Simulation summary

- rhombohedral PdPbI6 (space group R-3m, no. 166), +1.5% biaxial strain in the (0001) plane: PET-MAD-S 1.6 (machine-learned potential) strain energy 1.055 meV/atom, ⟨σ∥⟩ (tension positive) 0.262 GPa
- CaPdIn6 (space group P4/mmm): PET-OMAD-S (machine-learned potential) bulk elastic modulus 53 GPa
- orthorhombic TiNiCu4Al2 (space group Pmmm, no. 47), +2% biaxial strain in the (010) plane: SevenNet-0 (machine-learned potential) (remark: doubtful: it relaxed to a cell whose proportions differ from the given one's by over 8%) strain energy 5.285 meV/atom, ⟨σ∥⟩ (tension positive) 3.380 GPa
- orthorhombic ordered NaIn0.5Ga0.5Te2 (space group Amm2, no. 38): hybrid DFT (HSE06) (remark: doubtful) mh* (harmonic average over directions) 1.121 mₑ
- BaTa2Sb2O11 (space group Cm): SevenNet-0 (machine-learned potential) (remark: without LO-TO splitting) maximum zone-center phonon frequency (no LO-TO splitting) 947 cm^-1
- NaSnPO5 (space group C2/c): DFT (r2SCAN) electron effective mass 0.50 mₑ
- tetragonal Hf3Ga2 (space group P4/mbm, no. 127), +2% biaxial strain in the (001) plane: DFT (r2SCAN) unit-cell edge length a 7.370 Å, c 3.530 Å, mass per unit volume 11.69 g/cm3, mean nearest-neighbour distance 2.701 Å, d_min(Ga–first shell) 2.557 Å, longest Ga bond length in the first coordination shell 2.924 Å
- orthorhombic CoPd2 (space group Immm, no. 71), +2.25% biaxial strain in the (001) plane, other dimensions held: MS-B86bl theoretical band gap Eg 0.00 eV
- monoclinic Sc5TiRu8In2 (space group P2/m, no. 10): r2SCAN+SOC density of electronic states g(E) within roughly 0.4 eV on either side of the Fermi level 0.766 states/eV per atom
- tetragonal PdCu2Al3 (space group P4/mmm, no. 123): revTPSS density of electronic states g(E) within roughly 0.2 eV on either side of the Fermi level 0.240 states/eV per atom
- rhombohedral PbOsF6 (space group R-3m, no. 166): DFT-PBEsol V/N 13.6 Å³/atom
- tetragonal ScNi2Ga7 (space group I4/mmm, no. 139), on the lattice of ScPt2Ga7: DFT-PBEsol density of electronic states g(E) within roughly 0.2 eV on either side of the Fermi level 0.310 states/eV per atom
- cubic PuZn2 (space group Fd-3m, no. 227): DFT-PBEsol magnetization M 1.80 Bohr magnetons per atom
- monoclinic Ge3Si2C (space group Cm, no. 8), -1% biaxial strain in the (001) plane: DFT (r2SCAN) density of electronic states g(E) within roughly 0.2 eV on either side of the Fermi level 0.064 states/eV per atom, strain energy 2.615 meV/atom, ⟨σ∥⟩ (tension positive) -2.314 GPa
- tetragonal Ba3Sc2Cu2O5S2 (space group I4/mmm, no. 139), +1% biaxial strain in the (110) plane: MACE-MPA-0 (machine-learned potential) V/N 17.3 Å³/atom
- tetragonal Sr2ZrO2Se2 (space group I4/mmm, no. 139), on the lattice of Sr2ZrO2S2: DFT-PBEsol median optical transition energy 5.719 eV
- rhombohedral Pb3HgSTe3 (space group R3m, no. 160): DFT (r2SCAN) (remark: doubtful: it includes the strain energy of another functional's geometry) formation enthalpy -0.39 eV/atom
- tetragonal U3Si: DFT (r2SCAN) V/N 18.9 Å³/atom [experiment: volume 19.77 Å³/atom (diffraction)]
- orthorhombic Ni5Si (space group Cmmm, no. 65), spins alternating (100) planes: PBEsol+SOC theoretical band gap Eg 0.00 eV
- monoclinic WTaMoCo5 (space group Cm, no. 8): DFT (r2SCAN) Debye characteristic temperature from elastic data 380.0 K
- rhombohedral CaBi2HfO6 (space group R3, no. 146), at 8 GPa: RS-DDH theoretical band gap Eg 4.45 eV
- trigonal ordered Mo0.25W0.75Se1.75Te0.25 (space group P3m1, no. 156): rVV10 Hill shear modulus 32.42 GPa, E_VRH 79.87 GPa, c11 165.3 GPa, c12 36.87 GPa, c13 14.04 GPa
- trigonal VPt2S6 (space group P-3m1, no. 164): r2SCAN+D3(BJ) formation enthalpy -0.67 eV/atom
- chalcopyrite CuAlTe2, +1.5% biaxial strain in the (001) plane: PET-OMAD-S (machine-learned potential) V/N 27.3 Å³/atom
- monoclinic C4H4FN3O (space group P21/c, no. 14): r2SCAN+D3(BJ) mh* (harmonic average over directions) 2.752 mₑ
- orthorhombic Mg3In2Ga3 (space group Immm, no. 71): rSCAN density of electronic states g(E) within roughly 0.2 eV on either side of the Fermi level 0.372 states/eV per atom
- monoclinic Li2Tl2SiS6 (space group Cc, no. 9): DFT-PBEsol bulk elastic modulus 26 GPa
- nitronium nitrate (N2O5): HSE06+D3 unit-cell edge length a 5.452 Å, c 6.522 Å, mass per unit volume 2.136 g/cm3, mean nearest-neighbour distance 1.195 Å [experiment: a = 5.45, c = 6.66 Å (293 K), density 2 g/cm³ (hexagonal, 291 K)]
- triclinic C6H14N2Te10 (space group P-1, no. 2), -0.8% uniaxial strain along [100]: rVV10 longest H bond length in the first coordination shell 1.742 Å, mean transverse normal strain 0.212 %
- orthorhombic Fe4Pt3Ni (space group Pmmm, no. 47), on the lattice of Fe4Co3Ni: DFT-PBEsol mean nearest-neighbour distance 2.374 Å, mean first-shell distance ⟨R⟩ for the Pt site 2.565 Å
- monoclinic Ga2AlP3 (space group Cm, no. 8), at 3 GPa: DFT (r2SCAN) mh* (harmonic average over directions) 0.341 mₑ
- tetragonal Ba3In2O5Se (space group P4/mmm, no. 123): DFT-PBEsol theoretical band gap Eg 0.37 eV